Experimentally, MnZn3 (α) has an ordered moment of 2.5 μB (for Mn, neutron diffraction). When MnZn₃ (space group P6₃/mmc) is calculated with GGA-PBEsol, the density of states within about 0.2 eV of the Fermi level is 0.423 states/eV per atom, the spin polarisation near the Fermi level is -17.89 % and the largest spin moment on one atom is 2.896 μB. When YbReMnSb₂ (space group P3m1) (-1.5% [0001] uniaxial strain) is calculated with GGA-PBE, the mean transverse strain is 0.711 %. When CrN (space group I4/mmm) (-1.5% biaxial strain in the (001) plane) is calculated with CHGNet 0.3.0 (machine-learned potential), the energy relative to the unstrained cell is 2.247 meV/atom and the mean in-plane stress, positive in tension is -3.188 GPa. We ran PET-OMat-S (machine-learned potential) on PrY (space group R3̄m) (remark: not the ground state) and found that its formation energy is 0.0 eV per atom. When CuAlCl4 (space group P2/m) (+2.4% uniaxial strain along [100]) is calculated with HSE (remark: doubtful: it includes the strain energy of another functional's geometry), the energy relative to the unstrained cell is -4.005 meV/atom. When PbSbAsO₆ (space group P312) ((0001)-plane biaxial strain: +2%) is calculated with PET-MAD-S 1.6 (machine-learned potential), the volume is 14 Å³ per atom. We ran GGA-PBEsol on K₃Ta₂NbSe₉ (space group P4/mmm) (remark: without LO-TO splitting) and found that its highest zone-center phonon frequency is 243 cm⁻¹. When In2SeS (space group R3m) is calculated with PBE+D3(BJ), the shear modulus (Hill average) is 15.66 GPa, the Young's modulus (Hill average) is 39.64 GPa, the elastic constant C11 is 69.55 GPa, the elastic constant C12 is 22.42 GPa and the elastic constant C13 is 13.04 GPa. When Ir₃VO₆ (space group R3) is calculated with rev-vdW-DF2, the volume is 11 Å³ per atom. In the lab, unstrained TiO2 (P42/mnm) shows a Poisson's ratio of 0.28 (296 K, purity 99.6%, sample density 4.01 g/cm3). In the lab, unstrained TiO2 (rutile, P42/mnm) shows a C44 of 124.43 GPa (single crystal, 298 K), a longitudinal speed of sound of 9.21 km/s, a transverse speed of sound of 5.15 km/s (polycrystal) and a Debye temperature of 726 K (derived from elastic constants). We ran MACE-MPA-0 (machine-learned potential) on TiO₂ (space group P4₂/mnm) (using the SnO₂ cell parameters) and found that its elastic constant C44 is 66.52 GPa, its Poisson's ratio (Hill average) is 0.200, its longitudinal speed of sound in a polycrystal is 6.954 km/s, its transverse speed of sound in a polycrystal is 4.259 km/s and its elastic Debye temperature is 602.6 K. We ran LDA on HfNbTiO₆ (space group P3m1) and found that its density of states within about 0.2 eV of the Fermi level is 0.480 states/eV per atom, its spin polarisation near the Fermi level is 76.46 % and its largest spin moment on one atom is 0.319 μB. We ran GGA-PBE on MoZn₃ (space group Pm3̄m) and found that its volume is 14 Å³ per atom. When ordered AlSb₀.₅As₀.₅ (space group P4̄m2) is calculated with LDA, the lowest optical phonon at the zone centre (negative if imaginary) is 75.78 cm⁻¹. Experimentally, unstrained HfO2 (P21/c) has a volume of 11.53 Å³/atom (diffraction). We ran CHGNet 0.3.0 (machine-learned potential) on o-HfO₂ (space group Pca2₁) ((001)-plane biaxial strain: +1.5%) and found that its volume is 12 Å³ per atom. When Ga5PAs4 (space group I-4) is calculated with mBJ, the mean electron effective mass is 0.09 electron masses. When CoCuSi2 (space group Pmn21) (-1.5% biaxial strain in the (100) plane) is calculated with GGA-PBE, the density of states within about 0.2 eV of the Fermi level is 0.356 states/eV per atom and the energy relative to the unstrained cell is 2.953 meV/atom.